DFT-PBE run on trigonal C₆Si₅Ta in #156, +3% equibiaxial strain in (0001), other strain components zero finished: average DOS within approximately ±0.4 eV of the Fermi level = 0.170 states/eV per atom, average in-plane normal stress (+ tensile, − compressive) = 14.25 GPa
SevenNet-l3i5 (machine-learned potential) run on rhombohedral ordered In₀.₂₅Al₀.₇₅As₀.₂₅Sb₀.₇₅ in #160 (remark: without LO-TO splitting) finished: highest Γ-point phonon frequency = 305 cm⁻¹
DFT-PBE run on TaSnS8 in P422 finished: formation enthalpy = -0.26 eV atom⁻¹
DFT-PBEsol run on orthorhombic ordered Hf₀.₂₅Zr₀.₇₅O₂ in #25 finished: calculated band gap = 4.11 eV
DFT-PBEsol run on hexagonal NiTe, -0.5% (0001) biaxial strain finished: lowest q = 0 optical phonon frequency ν_opt (minus sign if imaginary) = 105.5 cm⁻¹
Vashishta (force field) run on indium phosphide (InP), +1% (001) biaxial strain (remark: without LO-TO splitting) finished: highest Γ-point phonon frequency = 314 cm⁻¹ [experimental value: unstrained InP (zinc blende, F-43m): highest zone-centre phonon = 305 cm⁻¹ (single crystal, 300 K, Raman scattering)]
DFT-PBEsol run on KSr2AsBr2 in P-6m2 finished: bulk modulus = 25 GPa
rigid-ion Morse (force field) run on ZrO2 in P42/nmc, -2.4% uniaxial strain along [001] (remark: doubtful: this method may have relaxed the cell to another structure than the given one) finished: strain energy = 13.05 meV/atom, uniaxial stress (tension positive) = -15.98 GPa
HSE06@PBE run on YAuO2 in P63/mmc finished: calculated band gap = 3.53 eV
DFT-r2SCAN run on tetragonal GeSc₂Se₂Te₂ in #119, uniaxially strained by +2.25% along [100], zero transverse strain finished: electron band mass = 0.41 m_0
GFN1-xTB (tight binding) run on WS3 in Pm-3m, +1.5% biaxial strain in the (001) plane (remark: without LO-TO splitting) finished: highest Γ-point phonon frequency = 430 cm⁻¹
DFT-PBE run on hexagonal platinum silicide (Pt₂Si) in #194 (remark: doubtful) finished: unit cell dimension c = 6.305 Å
PBE+U run on monoclinic hafnium titanium vanadium oxide (HfTi₂VO₈) in #8, -3% (001) biaxial strain finished: magnetization M = 0.08 μB per atom
DFT-PBEsol run on rhombohedral B₂BaO₆Zr in #148, +2% (0001) biaxial strain finished: volume per atom = 13.1 Å³ per atom [experimental value: unstrained B2BaO6Zr (R3c): volume = 13.07 Å³/atom (diffraction)]
DFT-PBEsol run on trigonal ordered ZnS₀.₅Se₀.₅ in #156, +1.5% (0001) biaxial strain finished: strain energy = 3.690 meV/atom, average in-plane normal stress (+ tensile, − compressive) = 2.027 GPa
DFT-r2SCAN run on BiGeS₄Sc, two-dimensional structure finished: ⟨dNN⟩ = 2.645 Å, out-of-plane distance between the outermost atoms = 9.387 Å, lattice constant a = 3.864 Å, average distance from the S site to the atoms in its nearest-neighbour shell = 2.733 Å
optB88-vdW run on hexagonal MoSeTe in #187 finished: hole effective mass (harmonic mean over directions) = 1.054 m_0, Hill shear modulus = 30.97 GPa, polycrystalline Young's modulus (Hill) = 77.61 GPa, elastic stiffness constant C11 = 152.9 GPa, elastic stiffness constant C12 = 46.06 GPa
DFT-r2SCAN run on cubic bismuth tin oxide (Bi₂Sn₂O₇) in #227, in the Bi₂Ru₂O₇ lattice finished: ⟨dNN⟩ = 2.070 Å, mean bond length between the Sn site and its 6 nearest neighbours = 2.011 Å
DFT-PBEsol run on cubic ordered Ba₀.₅Sr₀.₅RuO₃ in #225 finished: volume per atom = 12.3 Å³ per atom
WC run on CuBiNF in P3m1 finished: lowest q = 0 optical phonon frequency ν_opt (minus sign if imaginary) = 15.39 cm⁻¹
DFT-PBEsol run on rhombohedral vanadium tantalum carbide (VTaC₂) in #166 finished: volume per atom = 10.0 Å³ per atom
DFT-PBE run on MnTe in P63/mmc, -1.5% biaxial strain in the (0001) plane, other dimensions held finished: magnetization M = 0.00 μB per atom
GW (G0W0@PBE) run on cubic ordered Al₀.₇₅Ga₀.₂₅N in #221, at a pressure of 6 GPa finished: calculated band gap = 3.56 eV [experimental value: Al0.75Ga0.25N (alloy, wurtzite, P63mc): band gap = 5.25 eV (film, 300 K, deep-UV photoluminescence)]
HSE06@PBE run on Hf2SnSiO8 in P-1, +0.5% biaxial strain in the (010) plane finished: calculated band gap = 4.80 eV